[PBE] Fe4Co3Ni (Pmm2), +2% biaxial strain in the (010) plane, other dimensions held: net spin moment = 1.98 μB per atom
[LDA] Mn2SbP2 (P63/mmc): net spin moment = 0.75 μB per atom
[PW91] Ni, (111)-layered antiferromagnetic order: net spin moment = 0.00 μB per atom [measured: Ni (Fm-3m): saturation moment per atom 0.62 μB (experimental value quoted from the CRC Handbook)]
[PBE+U] Sr2BiVO6 (P4/mmm) (remark: not the ground state): net spin moment = 0.10 μB per atom
[PBE] Ta2MoN3 (P-62m): net spin moment = 0.06 μB per atom
[r2SCAN] hexagonal VMnN₂Br₂ (P6̄m2), +1.5% equibiaxial strain in (0001), other strain components zero: net spin moment = 1.00 μB per atom
[r2SCAN] tetragonal Ni₃PtCo₃Fe (P4mm): net spin moment = 1.42 μB per atom
[PBE] tetragonal CdFeNa₂As₂ (P4̄m2), (001)-layered antiferromagnetic order: net spin moment = 0.00 μB per atom
[TPSS] cubic BiFeSrBaO₆ (F4̄3m), +3.6% (001) biaxial strain (remark: not the ground state): net spin moment = 0.31 μB per atom
[LDA] W2IrCo5 (Amm2), on the lattice of Ta2IrCo5: net spin moment = 0.06 μB per atom
[PBE] AgCo2Sn (F-43m): net spin moment = 0.71 μB per atom
[PBEsol] tetragonal Cu₂CeGe₂ (I4/mmm): net spin moment = 0.08 μB per atom